Computed values

Formula	Symmetry	System	Method	Remark	Result	measured
Ga3Hf3Nb2	P63/mcm	(11-21)-oriented surface	r2SCAN meta-GGA	-	work function 4.2 eV	-
YNbN2	P63/mmc	(10-11) surface	r2SCAN meta-GGA	-	work function 3.1 eV	-
Al12Mg16Y	I-43m	-	r2SCAN meta-GGA	-	enthalpy of formation -0.1 eV atom⁻¹	-
AsCu7S6	P213	-	r2SCAN meta-GGA	-	vertical energy gap from the conduction band edge to the next band up 1.41 eV; closest approach in energy of the top valence band to the next lower band around the VBM 0.00 eV; hole effective mass in the lightest direction 6.34 m0; largest principal effective mass of holes 6.34 m0; depth of the highest opposite-spin valence state below the valence band maximum 0.00 eV; splitting between the top two valence bands at the VBM 0.02 eV	-
AuCu3-type In3Y	-	(111)-oriented surface	RPBE	-	E_ad of N using RPBE 0.50 eV	-
CdHgTe2	P-4m2	Hg_Te center	the study of a defect in DD-RSH-CAM (with r2SCAN+rVV10's lattice and size correction)	-	depth of the defect donor level below the conduction band edge (DD-RSH-CAM functional) 0.14 eV; deepest defect level from the nearest band edge (DD-RSH-CAM) 0.14 eV	-
Cd4TeS3	I-42m	-	the study of doping limits (r2SCAN+rVV10, against HSE06's band edges)	-	p-type doping limit relative to the valence band maximum 0.04 eV; n-type doping limit (E_CBM − E_F) -0.73 eV; larger of the doping-limit offsets E_C − E_lim(n) and E_lim(p) − E_V 0.04 eV	-
CEr2O	C2/c	-	r2SCAN meta-GGA	-	mean atomic volume 15 Å3/atom	-
CNY4	Imma	(101)-oriented surface	the study of adsorption in HSE06 (starting from r2SCAN's structures)	-	H adsorption energy (HSE06) -1.37 eV	-
cubic AsB	-	-	r2SCAN meta-GGA	-	elongation of the equilibrium morphology 1; particle flatness (Wulff model) 1; weighted surface energy γ̄ (Wulff shape) 1.607 J/m²; ΔE_f (5 nm particle) 0.069 eV atom⁻¹; sphericity of the equilibrium crystal shape 0.95	-
Cu2MoO4	Fddd	interstitial F	the study of a defect in DD-RSH-CAM (with r2SCAN's lattice and size correction)	-	DD-RSH-CAM acceptor transition level of the defect relative to the valence band maximum 2.27 eV; deepest defect level from the nearest band edge (DD-RSH-CAM) 1.65 eV	-
O16SnZn15	Cm	spin-unpolarized	B3LYP	-	density ρ 5.56 g/cm³	-
La3PtSi3	Imm2	(001)-oriented surface	r2SCAN meta-GGA	on the first side of (001), C next to La, H to La and Si	energy barrier for CH4 dissociation from the molecularly adsorbed state (r²SCAN) 0.95 eV; r2SCAN CH4(g) dissociative chemisorption barrier 0.805 eV; r2SCAN dissociative adsorption energy of CH4 (adjacent fragments) 0.20 eV; TS energy for CH4 bond scission calculated with the r2SCAN meta-GGA 0.80 eV	-
Ti2InN	P63/mmc	(0001) surface	RPBE	-	adsorption energy of OH calculated with the RPBE functional -2.28 eV	-
Al3Cr2O12Y3	Ia-3d	(100)-oriented surface	r2SCAN meta-GGA	may be polar	surface energy γ 2.0 J/m²	-
Li2Sn5Sr3	Cmcm	-	r2SCAN meta-GGA	-	density ρ 5.02 g/cm³; formation energy with respect to competing phases 19 meV per atom; atomization energy per atom 3.11 eV atom⁻¹; N(E_F) 0.30 per eV per atom	-
HgMg4S5	Cmc21	-	r2SCAN, without spin-orbit coupling, over all directions	-	average electron effective mass 0.37 m0	-
C2CdO6Zn	R-3	-	r2SCAN meta-GGA	-	enthalpy of formation -1.5 eV atom⁻¹	-
Lu8Y7GaO16(O2)8	Cm	-	HSE06 hybrid DFT	-	calculated band gap 5.3 eV	-
TaW7	P4/mmm	O_i center	r2SCAN meta-GGA	-	binding energy of a single interstitial O atom 0.29 eV; excess volume of the cell with one added O atom over the pristine cell 9.5 Å^3; net spin moment change of the simulation cell after inserting one oxygen atom 0.00 Bohr magnetons	-
Ir2O7Sr3	P2/c	-	r2SCAN meta-GGA	-	bulk elastic modulus 153 GPa	Ir2O7Sr3 (I4/mmm): bulk modulus = 157 GPa (298 K, synchrotron powder XRD in diamond anvil cell)
Rb2S2	P-62m	-	r2SCAN+rVV10	-	calculated minimum direct energy gap 2.00 eV	-
Fe3Ga2Si4	Cmcm	-	r2SCAN meta-GGA	-	enthalpy of formation -0.1 eV atom⁻¹	-
MoO32Sn3Zr12	I-43m	-	r2SCAN meta-GGA	-	enthalpy of formation -3.2 eV atom⁻¹	-